Calculated properties

At the PET-OMat-S (machine-learned potential) level, PtSeTe [P3m1] shows a V/N of 23.6 Å3/atom.

At the DFT-LDA level, tetragonal lanthanum aluminate [I4/mcm, tetragonal] shows a V/N of 10.5 Å3/atom. Experimentally, LaAlO3 (Pm-3m) has a volume of 11.08 Å³/atom (diffraction).

At the MACE-MPA-0 (machine-learned potential) level, monoclinic Pd2CdHg3Al2 [Pm, monoclinic] shows a polycrystalline shear modulus in the Voigt-Reuss-Hill approximation of 12.30 GPa, a Hill-averaged Young's modulus of 34.06 GPa, a highest zone-center phonon frequency of the computed cell of 268.2 cm⁻¹, an alloy formation enthalpy from the Pm parent compounds PdCd2Al and PdHg2Al of -6.648 meV atom⁻¹, a ν (Hill average) of 0.385 and a polycrystalline P-wave velocity of 2.535 km/s.

At the r2SCAN meta-GGA level, TiNbN2 [P4/mmm] shows a mean density of states in a window of roughly ±0.4 eV centred on EF of 0.446 states/eV per atom.

At the HSE06 hybrid DFT level, an ultrathin sheet of monoclinic CuCrBr4 [P2/m, monoclinic] (2-layer) shows a magnetic moment per atom of 0.50 μB/atom.

According to DFT (PBE), Al4C [R-3m] has a V/N of 19.8 Å3/atom.

At the DFT (PBE) level, C substituting for N in hexagonal zirconium nitride [P6_3/mmc, hexagonal] (on 1 of 18 sublattice sites) shows a ΔE_sub of 1.82 eV.

At the optB88-vdW level, Mg substituting for Ga (site 5 of 5) in triclinic Ga5AlSb6 [P1, triclinic] (on 1 of 10 sublattice sites) (remark: doubtful: it includes the strain energy of another functional's geometry) shows a ΔE_sub of 0.10 eV.

According to SevenNet-l3i5 (machine-learned potential), the (110) facet of CsCl-type cobalt aluminide (t_film = 6.0 Å) has an E_surf of 1.84 J m-2.

At the PET-OMAD-S (machine-learned potential) level, Ge substituting for Sb in rhombohedral K3Au3Sb2 [R-3m, rhombohedral] (on 1 of 8 sublattice sites) shows a ΔE_sub of 0.69 eV.

At the DFT (PBE) level, the (100) surface of PtNi6 [C2/m] (10.0 Å film) shows a mean density of states in a window of roughly ±0.2 eV centred on EF of 1.632 states/eV per atom, a spin polarization near the Fermi level of -76.28 % and a maximum atom-resolved spin moment of 0.763 μB.

At the PET-OMAD-S+D3(BJ) (machine-learned potential) level, rhombohedral BiSbSeTe2 [R3m, rhombohedral] shows a V/N of 28.9 Å3/atom.

At the DFT (PBEsol) level, monoclinic In2AlBP4 [Cm, monoclinic] shows a ρ of 4.004 g cm⁻³, an average nearest-neighbor distance ⟨dNN⟩ of 2.216 Å, an a-axis lattice constant of 12.88 Å, a cell length b of 3.821 Å, a c-axis lattice parameter of 6.684 Å and an angle between the a and c axes of the conventional cell of 99.29 deg.

At the HSE06@PBE level, the (010) facet of orthorhombic CdAs [Pbca, orthorhombic] (t_film = 11.7 Å) shows an ionization potential of 4.91 eV.

At the rev-vdW-DF2 level, Ga substituting for Mg in rhombohedral magnesium indium selenide [R-3m, rhombohedral] (on 1 of 4 sublattice sites) shows an a-axis lattice constant of 4.106 Å, a c-axis lattice parameter of 39.91 Å, an average nearest-neighbor distance at the 6-coordinate dopant site of 2.710 Å and a ΔV_atom/V_atom of 0.488 %.

At the EAM (force field) level, PtAu [P4/mmm] shows a V/N of 17.0 Å3/atom.

At the DFT (PBEsol) level, a neutral P antisite on the Al site (4-fold site) in rhombohedral Al2NP [R3m, rhombohedral] (supercell size: 28 atoms, reference: pure elements) shows a formation energy of 1.63 eV.

According to PW91, Sb substituting for Sn in a sheet of HfSnS2Se2 (Sb doping level: 16.7%) has a work function φ of 6.07 eV.

At the DFT-LDA level, the (11-20) surface of Ga3PAs2 [P3m1] (3.9 Å film) shows an E_surf of 0.72 J m-2.

According to MACE-MPA-0+D3(BJ) (machine-learned potential), monoclinic ordered GaTe0.75S0.25 [Cm, monoclinic] has an enthalpy of formation of -0.41 eV per atom.

According to HSE06 hybrid DFT, the (11-20) facet of trigonal In3P2Sb [P3m1, trigonal] (t_film = 8.7 Å) has a calculated bandgap energy of 1.54 eV.

According to DFT-LDA, an ultrathin sheet of monoclinic ordered MoS1.5Te0.5 [Cm, monoclinic] (1 layer thick) (remark: doubtful: it includes the strain energy of another functional's geometry) has an enthalpy of formation of -0.83 eV per atom.

At the PBE+D3 level, the (110) facet of rock-salt lithium hydride (t_film = 9.9 Å) shows an EA of 1.29 eV.

According to r2SCAN meta-GGA, the (100) surface of LaNi2P2 [I4/mmm] (4.0 Å film) has an average nearest-neighbor distance ⟨dNN⟩ of 2.323 Å, a film thickness t from the outermost nuclear positions of 2.000 Å and a separation of the closest pair of atoms of 2.215 Å.

At the MACE-MPA-0 (machine-learned potential) level, half-Heusler TiNiSi shows a bulk modulus B0 of 142 GPa.

At the DFT (PBEsol) level, the (100) facet of orthorhombic ordered Sn0.5Ge0.5 [Pmna, orthorhombic] (4.3-Å-thick slab passivated with hydrogen) shows an ionization potential of 4.92 eV.

At the PET-MAD-S 1.6 (machine-learned potential) level, the (001) facet of wolframite-type scandium tantalate (t_film = 10.2 Å) shows an E_surf of 1.52 J m-2.

According to PBE+D3(BJ), an ultrathin sheet of monoclinic Bi5SbTe9 [Cm, monoclinic] (2-layer) has a cleavage energy Ecl of 0.45 J m-2.

At the r2SCAN meta-GGA level, monoclinic PbCdTeSO6 [Pm, monoclinic] shows a CBM effective mass of 1.08 m₀.

According to DFT (PBE), the (010) surface of CoNiSi2 [Pmc21] (17.5 Å film) has an E_surf of 2.90 J m-2.

At the r²SCAN+D4 level, an ultrathin sheet of 2H-gallium(II) sulfide (2-layer) shows a calculated bandgap energy of 2.38 eV. Experimentally, GaS (hexagonal layered, P63/mmc) has an optical gap of 3.02 eV (few layers, film, 2 layers, UV-visible absorption spectroscopy).

According to LAK, a sheet of In4TeSe2S (remark: doubtful: it includes the strain energy of another functional's geometry) has an enthalpy of formation of -0.66 eV per atom.